Si(CN2)2 (space group Pn-3m)
functional: DFT-HSE06
calculated smallest valence-to-conduction band separation at the same k-point: 5.57 eV

copper magnesium tin selenide (space group I-42m, No. 121)
functional: DFT-HSE06
calculated smallest valence-to-conduction band separation at the same k-point: 0.98 eV
calculated band gap with SOC: 0.90 eV

indium gallium zinc oxide (space group P21/m, No. 11)
functional: DFT-HSE06
calculated smallest valence-to-conduction band separation at the same k-point: 3.22 eV
calculated band gap with SOC: 2.83 eV
observed: ZnInGaO4 (R-3m): band gap 3.27 eV (powder, optical gap)

Cu2HgSnTeSe3 (space group Cm, No. 8)
functional: r²SCANh
calculated smallest valence-to-conduction band separation at the same k-point: 0.24 eV
mass density: 6.50 g/cm3
E_compound − E_competing phases: 14 meV atom⁻¹

CuAu-I ordered InGaAs2
functional: DFT-HSE06
calculated smallest valence-to-conduction band separation at the same k-point: 0.71 eV
observed: Ga0.5In0.5As (alloy, F-43m): band gap 0.75 eV

Na3ErBr6 (space group P21/c, No. 14)
functional: DFT-HSE06
remark: 4f levels left out
calculated smallest valence-to-conduction band separation at the same k-point: 5.58 eV
calculated band gap with SOC: 5.39 eV

MgFeGaO4 (space group Imma, No. 74)
functional: DFT-HSE06
calculated smallest valence-to-conduction band separation at the same k-point: 3.46 eV
mass density: 4.92 g/cm3
E_compound − E_competing phases: 16 meV atom⁻¹

In2GeI8 (space group C2/m, No. 12)
functional: DFT-HSE06
calculated smallest valence-to-conduction band separation at the same k-point: 2.52 eV

UC5O6N2H2 (space group C2/c)
functional: DFT-HSE06
calculated smallest valence-to-conduction band separation at the same k-point: 3.61 eV

Li3PaSe4 (space group P2/c)
functional: DFT-HSE06
calculated smallest valence-to-conduction band separation at the same k-point: 2.30 eV

zinc orthotitanate (space group Pnma, No. 62)
functional: DFT-HSE06
calculated smallest valence-to-conduction band separation at the same k-point: 4.85 eV
observed: Zn2TiO4 (cubic inverse spinel, Fd-3m): optical gap 3.44 eV (direct Tauc plot, phase assigned within multiphase powder, diffuse reflectance Tauc plot)

BaMgTe2 (space group Pnma, No. 62)
functional: DFT-HSE06
calculated smallest valence-to-conduction band separation at the same k-point: 2.02 eV
calculated band gap with SOC: 1.87 eV

MnZr(BO3)2 (space group R-3, No. 148)
functional: r²SCAN+U
calculated smallest valence-to-conduction band separation at the same k-point: 3.69 eV
calculated band gap with SOC: 3.69 eV

GeS2F12 (space group Pnnm, No. 58)
functional: DFT-HSE06
calculated smallest valence-to-conduction band separation at the same k-point: 7.25 eV

GaSb3O6 (space group Cmc21, No. 36)
functional: DFT-HSE06
calculated smallest valence-to-conduction band separation at the same k-point: 4.12 eV
calculated band gap with SOC: 3.99 eV

Fe2WO6 (space group Pbcn)
functional: DFT-HSE06
calculated smallest valence-to-conduction band separation at the same k-point: 2.97 eV